Al5InAs5Sb in Cm, No. 8, -0.8% uniaxial strain along [010]
functional: DFT (PBEsol)
V/N: 24.6 Å^3/atom

Li2Au2La in I4/mmm, No. 139, +0.8% biaxial strain in the (001) plane
functional: PBEsol+D3(BJ)
V/N: 19.5 Å^3/atom

Ni2PdPtFe2 in P4/mmm, No. 123
functional: r2SCAN meta-GGA
V/N: 12.7 Å^3/atom

CO2 in P42/mnm, No. 136, at 4 GPa
functional: DFT-LDA
V/N: 10.5 Å^3/atom
measured: CO2 (Pa-3) at ambient pressure: volume 14.82 Å³/atom (150 K, diffraction)

C4H12I4N2 in P-1, No. 2, at 3 GPa
functional: rVV10
V/N: 12.5 Å^3/atom
measured: C4H12I4N2 (P-1) at ambient pressure: volume 14.74 Å³/atom (295 K, diffraction)

ZnHg4SeTe4 in R3m, No. 160, +1% uniaxial strain along [0001]
functional: DFT (PBEsol)
V/N: 32.3 Å^3/atom

CdCu2Cl4 in I-42m, No. 121
functional: MACE-MPA-0 (machine-learned potential)
V/N: 24.9 Å^3/atom

ordered MgS0.5Te0.5 in Pmc21, No. 26
functional: MACE-MPA-0 (machine-learned potential)
V/N: 28.6 Å^3/atom

BaSrZr2O6 in R3m, at 20 GPa
functional: rigid-ion Morse (force field)
V/N: 13.4 Å^3/atom

In4Co6NiAu in P3m1, No. 156
functional: DFT (PBEsol)
V/N: 14.2 Å^3/atom

Ni7Fe3 in C2/m, No. 12, +1.5% biaxial strain in the (001) plane
functional: DFT (PBEsol)
V/N: 10.8 Å^3/atom

ordered InSb0.2As0.8 in I4/mmm, No. 139, at 1 GPa
functional: r2SCAN meta-GGA
V/N: 23.7 Å^3/atom

SnInAu8Pd2 in P-1, No. 2
functional: PET-OMat-S (machine-learned potential)
V/N: 18.2 Å^3/atom

C22H8NiO6S12 in P21/c, No. 14, at 1.5 GPa
functional: r2SCAN+D3(BJ)
V/N: 13.0 Å^3/atom
measured: C22H8NiO6S12 (P21/c) at ambient pressure: volume 14.38 Å³/atom (290 K, diffraction)

Ge7C in Pmm2, No. 25, +1% biaxial strain in the (010) plane
functional: DFT (PBEsol)
V/N: 20.1 Å^3/atom

PdZnO2 in R-3m
functional: DFT (PBEsol)
V/N: 11.4 Å^3/atom

MoTa7 in I4/mmm, No. 139, +1% biaxial strain in the (001) plane
functional: PET-OMat-S (machine-learned potential)
V/N: 18.0 Å^3/atom

β-GaCo, at 15 GPa
functional: HSE06 hybrid DFT
V/N: 10.7 Å^3/atom
measured: GaCo (Pm-3m) at ambient pressure: volume 11.98 Å³/atom (diffraction)

GaAgMg2Te3Se in Cm, No. 8, Cm order with 50% unlike pairs
functional: DFT (PBEsol)
V/N: 30.0 Å^3/atom

Ba2SrTi3O9 in Cm
functional: vdW-DF-C09
V/N: 12.5 Å^3/atom

Ag8Ta in I4/mmm, No. 139, +1.6% biaxial strain in the (001) plane
functional: GFN1-xTB (tight binding)
V/N: 18.2 Å^3/atom

Cd2Ca6N in Fm-3m, No. 225, -0.5% biaxial strain in the (111) plane
functional: MACE-MPA-0 (machine-learned potential)
V/N: 28.7 Å^3/atom

ordered SnAs0.5P0.5 in Amm2, No. 38
functional: DFT (PBEsol)
V/N: 23.0 Å^3/atom

In2PdLaSi in I4mm, No. 107
functional: DFT (PBEsol)
V/N: 21.8 Å^3/atom